Calculated properties

PBE run on CoFeNiPt [Pmmm], at 4.5 GPa finished: volume = 12.2 Å³ per atom
vdW-DF-C09 run on Cs2I6Pd [I4/mmm] finished: volume = 38.0 Å³ per atom
MACE-MPA-0 (machine-learned potential) run on Li2MoO4Zr [P-6m2], +3% biaxial strain in the (0001) plane finished: volume = 11.3 Å³ per atom
PET-OMAD-S (machine-learned potential) run on GaN2Sc [P-4m2] finished: volume = 12.8 Å³ per atom
EAM (force field) run on AgNiCu2 [P4mm] finished: volume = 13.3 Å³ per atom
PBE run on half-Heusler GeHfPt finished: volume = 19.6 Å³ per atom
PBEsol run on full-Heusler AlMn2V (remark: doubtful) finished: volume = 11.8 Å³ per atom
PET-OMat-S (machine-learned potential) run on delta-CuTi [P4/mmm], +1.2% uniaxial strain along [100] finished: volume = 14.4 Å³ per atom [experiment: unstrained CuTi (P4/mmm): volume = 14.08 Å³/atom (diffraction)]